Simulation summary

orthorhombic Mg4YSc3Ir2 in Amm2, orthorhombic, -2.25% equibiaxial strain in (010) by r2SCAN (remark: doubtful: two programs disagree under PBEsol) → lattice constant c 20.85 Å
rhombohedral KAgF6 in R-3m, rhombohedral by r2SCAN → lattice constant c 7.164 Å, density 3.646 g/cm³, mean distance to the nearest neighbour 2.013 Å, shortest distance from Ag to its first shell of neighbours 1.891 Å, longest distance from Ag to its first shell of neighbours 1.891 Å
rhombohedral SrCaO2 in R-3m, rhombohedral, -1.5% equibiaxial strain in (11-20) by r2SCAN → lattice constant c 17.07 Å, density 4.352 g/cm³, mean distance to the nearest neighbour 2.432 Å, shortest distance from Ca to its first shell of neighbours 2.405 Å, longest distance from Ca to its first shell of neighbours 2.446 Å, strain normal to the (11-20) plane 0.986 %
BaAlGaB2O7 in R3, +2.4% uniaxial strain along [11-20] by r2SCAN → lattice constant c 24.62 Å, density 3.339 g/cm³, mean distance to the nearest neighbour 1.566 Å, shortest distance from Ga to its first shell of neighbours 1.749 Å, longest distance from Ga to its first shell of neighbours 1.875 Å, mean transverse strain -1.181 %
tetragonal CdCuOS in P4/nmm, tetragonal, -0.75% equibiaxial strain in (100) by r2SCAN → lattice constant c 8.890 Å, density 5.793 g/cm³, mean distance to the nearest neighbour 2.306 Å, shortest distance from Cu to its first shell of neighbours 1.926 Å, longest distance from Cu to its first shell of neighbours 1.938 Å, strain normal to the (100) plane 0.520 %
D022 niobium trialuminide in I4/mmm, tetragonal, [100] axis strained uniaxially by -0.5% by r2SCAN → lattice constant c 8.582 Å, density 4.591 g/cm³, mean distance to the nearest neighbour 2.707 Å, shortest distance from Nb to its first shell of neighbours 2.707 Å, longest distance from Nb to its first shell of neighbours 2.880 Å, mean transverse strain 0.117 %; vs experimental value: unstrained NbAl3 (D022, I4/mmm): a = 3.844, c = 8.605 Å; unstrained NbAl3 (DO22, I4/mmm): density 4.5 g/cm³ (approximate)
Cd2SnGeP4 in I-4, +3.6% biaxial strain in the (100) plane by HSE06 → lattice constant c 11.63 Å, density 4.528 g/cm³, mean distance to the nearest neighbour 2.446 Å, shortest distance from Sn to its first shell of neighbours 2.537 Å, longest distance from Sn to its first shell of neighbours 2.551 Å, strain normal to the (100) plane -3.776 %
trigonal Sr2SCl2 in P-3m1, trigonal by r²SCAN+D3(BJ) (remark: doubtful: two programs disagree under rev-vdW-DF2) → lattice constant c 8.270 Å
tetragonal dimanganese arsenide in P4/nmm, tetragonal, [100] axis strained uniaxially by +3% by r2SCAN → lattice constant c 6.499 Å, density 6.450 g/cm³, mean distance to the nearest neighbour 2.573 Å, shortest distance from Mn to its first shell of neighbours 2.564 Å, longest distance from Mn to its first shell of neighbours 3.484 Å; vs experimental value: unstrained Mn2As (P4/nmm): a = 3.769, c = 6.278 Å (diffraction)
trigonal InMnGaF6 in P312, trigonal, -3% equibiaxial strain in (0001) by HSE06 (remark: doubtful: two programs disagree under PBEsol) → lattice constant c 6.173 Å, mean distance to the nearest neighbour 2.021 Å, shortest distance from F to its first shell of neighbours 1.896 Å, strain normal to the (0001) plane 3.437 %
tetragonal CsBe4P3 in P4/mmm, tetragonal, [100] axis strained uniaxially by +1% by r2SCAN → lattice constant c 10.08 Å, density 3.155 g/cm³, mean distance to the nearest neighbour 2.366 Å, shortest distance from Be to its first shell of neighbours 2.161 Å, longest distance from Be to its first shell of neighbours 2.802 Å, mean transverse strain -0.131 %
tetragonal HfSc3Ta4Ga4 in I4mm, tetragonal, [100] axis strained uniaxially by -1.5% by r2SCAN → lattice constant c 14.96 Å, density 9.598 g/cm³, mean distance to the nearest neighbour 2.771 Å, shortest distance from Sc to its first shell of neighbours 2.791 Å, longest distance from Sc to its first shell of neighbours 2.899 Å, mean transverse strain 0.232 %
T′-phase lanthanum copper oxide, -0.75% equibiaxial strain in (100) by r2SCAN → lattice constant c 12.53 Å, density 6.750 g/cm³, mean distance to the nearest neighbour 2.204 Å, shortest distance from La to its first shell of neighbours 2.364 Å, longest distance from La to its first shell of neighbours 2.371 Å, strain normal to the (100) plane 0.690 %; vs experimental value: unstrained La2CuO4 (Cmce): density 7.03 g/cm³ (single crystal, annealed in N2); unstrained La2CuO4 (tetragonal, I4/mmm): a = 3.81, c = 13.18 Å
rhombohedral GeAs2Te4 in R-3m, rhombohedral, [1-100] axis strained uniaxially by -1.2% by r²SCAN+rVV10 → lattice constant c 40.49 Å, density 6.298 g/cm³, mean distance to the nearest neighbour 2.860 Å, shortest distance from Te to its first shell of neighbours 2.813 Å, longest distance from Te to its first shell of neighbours 2.995 Å, mean transverse strain 0.392 %; vs experimental value: unstrained GeAs2Te4 (trigonal, R-3m): a = 4.083, c = 40.38 Å, density 6.26 g/cm³ (X-ray density)
N2S3O2 in C2/c by rVV10 → lattice constant c 6.659 Å, density 2.190 g/cm³, mean distance to the nearest neighbour 1.536 Å, β of the conventional cell 98.58 °
kesterite-type CZGS, +3% equibiaxial strain in (110) by HSE06 → lattice constant c 10.88 Å, density 4.147 g/cm³, mean distance to the nearest neighbour 2.293 Å, shortest distance from Zn to its first shell of neighbours 2.367 Å, longest distance from Zn to its first shell of neighbours 2.386 Å, strain normal to the (110) plane -1.939 %; vs experimental value: unstrained Cu2ZnGeS4 (I-4): a = 5.342, c = 10.51 Å (X-ray diffraction); unstrained Cu2ZnGeS4 (orthorhombic, Pmn21): density 4.35 g/cm³
trigonal BaHfV2O8 in P-3m1, trigonal, +1% equibiaxial strain in (10-10) by r2SCAN → lattice constant c 7.365 Å, density 4.500 g/cm³, mean distance to the nearest neighbour 1.822 Å, shortest distance from Ba to its first shell of neighbours 2.860 Å, longest distance from Ba to its first shell of neighbours 2.878 Å, strain normal to the (10-10) plane -0.840 %
FeGa2O4 in P-3m1 by rVV10 (remark: doubtful) → lattice constant c 9.383 Å
rhombohedral Hg4ZnSe2Te3 in R3m, rhombohedral, -1% equibiaxial strain in (11-20) by r2SCAN → lattice constant c 54.46 Å, density 7.452 g/cm³, mean distance to the nearest neighbour 2.700 Å, shortest distance from Hg to its first shell of neighbours 2.646 Å, longest distance from Hg to its first shell of neighbours 2.799 Å, strain normal to the (11-20) plane 1.058 %
hexagonal tungsten silicide, [11-20] axis strained uniaxially by +0.8% by r2SCAN → lattice constant c 6.592 Å, density 9.911 g/cm³, mean distance to the nearest neighbour 2.559 Å, shortest distance from Si to its first shell of neighbours 2.551 Å, longest distance from Si to its first shell of neighbours 2.686 Å, mean transverse strain -0.152 %; vs experimental value: unstrained WSi2 (CrSi2 type (C40), P6222): density 10.12 g/cm³ (X-ray density); unstrained WSi2 (CrSi2 type, hexagonal, P6222): a = 4.614, c = 6.414 Å (300 K)
rhombohedral germanium monotelluride, -0.8% equibiaxial strain in (10-10) by r2SCAN → lattice constant c 10.93 Å, density 6.029 g/cm³, mean distance to the nearest neighbour 2.806 Å, shortest distance from Ge to its first shell of neighbours 2.806 Å, longest distance from Ge to its first shell of neighbours 3.271 Å; vs experimental value: unstrained GeTe (R3m): density 6.14 g/cm³; unstrained GeTe (rhombohedral, R3m): a = 4.156, c = 10.663 Å
tetragonal GaAl2As2Sb in I-4m2, tetragonal, [100] axis strained uniaxially by +1.5% by r2SCAN → lattice constant c 17.41 Å, density 4.348 g/cm³, mean distance to the nearest neighbour 2.512 Å, shortest distance from Al to its first shell of neighbours 2.483 Å, longest distance from Al to its first shell of neighbours 2.635 Å, mean transverse strain -0.353 %
InGaZnO4 in R3m, +1% biaxial strain in the (10-10) plane by r2SCAN → lattice constant c 26.07 Å, density 6.292 g/cm³, mean distance to the nearest neighbour 1.991 Å, shortest distance from In to its first shell of neighbours 2.185 Å, longest distance from In to its first shell of neighbours 2.208 Å, strain normal to the (10-10) plane -1.054 %; vs experimental value: InGaZnO4 (amorphous): density 5.9 g/cm³ (film, X-ray reflectivity)
Zn3Al in R-3m by r2SCAN (remark: doubtful: two programs disagree under PBEsol) → lattice constant c 25.95 Å